DFT results

copper scandium oxide (CuScO2) [R3m, No. 160] / GGA-PBEsol / lowest optical phonon at the zone centre (negative if imaginary): 91.77 cm⁻¹
Ba2HfO4 [I4/mmm, No. 139] / optB88-vdW / volume: 17 Å³/atom
Fe4Co2PtNi [Amm2, No. 38], -2.4% [100] uniaxial strain / GGA-PBEsol / net magnetic moment: 1.9 μB/atom
Sr3Hf2SnO9 [P4/mmm, No. 123] / SCAN / calculated band gap: 3.7 eV
NbWTi2O8 [P2/m, No. 10], +1% biaxial strain parallel to (010) / PET-OMAD-S (machine-learned potential) / energy relative to the unstrained cell: 2.478 meV/atom / mean in-plane stress, positive in tension: 3.635 GPa
Ba2RuNbO6 [P4/mmm, No. 123] / SevenNet-l3i5 (machine-learned potential) (remark: without LO-TO splitting) / highest zone-center phonon frequency: 660 cm-1
ordered In0.5Ga0.5P [P3m1, No. 156] / GW (G0W0@PBE) / calculated smallest direct gap: 1.275 eV; vs expt.: In0.5Ga0.5P (alloy, F-43m): band gap 1.9 eV (298 K, direct, random alloy (disordered Ga/In))
rutile titanium dioxide [P42/mnm, No. 136] / GGA-PBE / volume: 11 Å³/atom; vs expt.: volume 10.41 Å³/atom (diffraction)